Calculated properties

MnGa [R-3m] by r2SCAN meta-GGA => lattice constant a 12.68 Å, cell length c 7.971 Å; vs lab value: a = 12.605, c = 8.042 Å (single crystal, single-crystal X-ray diffraction)
Sc2PtPd, thin (110)-oriented layer, slab thickness of about 9 Å by DFT (PBEsol) => lattice constant a 4.612 Å, cell parameter along the b axis 6.522 Å, avg. NN distance rNN 2.727 Å, out-of-plane distance between the outermost atoms 6.973 Å
NaBTiO4 [I-4] by r2SCAN meta-GGA => lattice constant a 4.922 Å, cell length c 7.281 Å, ρ 2.743 g/cm3, avg. NN distance rNN 1.649 Å, minimum nearest-neighbour distance 1.473 Å
Y2AsSb, (11-20) film, about 8 Å thick (on the ordered crystal's own axes) by DFT (PBEsol) => lattice constant a 7.218 Å, cell parameter along the b axis 14.07 Å, avg. NN distance rNN 2.841 Å, out-of-plane distance between the outermost atoms 6.467 Å
beta-arsenic telluride, P_As, site fraction 1/14 by r2SCAN+D3(BJ) => lattice constant a 4.047 Å, cell length c 29.88 Å, average of the 6 shortest interatomic distances from the doping site 2.926 Å, per-atom volume change ΔV/V0 0.437 %
SnSi3CGe3 [Pmm2], Al_Si (next to 2 C), 8.33% Al doping by r2SCAN meta-GGA => lattice constant a 3.712 Å, cell parameter along the b axis 7.727 Å, cell length c 5.417 Å, average of the 2 shortest interatomic distances from the doping site 2.209 Å, per-atom volume change ΔV/V0 0.188 %
In2Ga2Se3Te [Cm] by r2SCAN+D3(BJ) => lattice constant a 16.77 Å, cell parameter along the b axis 3.977 Å, cell length c 6.902 Å
ZrSnS2Te2 [Cm] by r2SCAN meta-GGA => lattice constant a 13.68 Å, cell parameter along the b axis 7.933 Å, cell length c 7.820 Å
Ba5SnGe2 [Fmmm], Rb_Ba (14-fold site), site fraction 1/20 by r2SCAN meta-GGA => lattice constant a 12.33 Å, cell parameter along the b axis 12.33 Å, cell length c 16.95 Å, average of the 14 shortest interatomic distances from the doping site 3.881 Å, per-atom volume change ΔV/V0 0.194 %
scandium monoxide [R-3m], Ta_Sc (6-fold site), 7.14% Ta doping by r2SCAN meta-GGA => lattice constant a 3.312 Å, cell length c 17.99 Å, average of the 6 shortest interatomic distances from the doping site 2.091 Å, per-atom volume change ΔV/V0 0.151 %
BaH4O2I2 [C2/c] by HSE06 hybrid DFT => lattice constant a 11.20 Å, cell parameter along the b axis 7.648 Å, cell length c 8.702 Å
Zr2CoAl8 [P4/mmm] by r2SCAN meta-GGA => lattice constant a 4.092 Å, cell length c 10.74 Å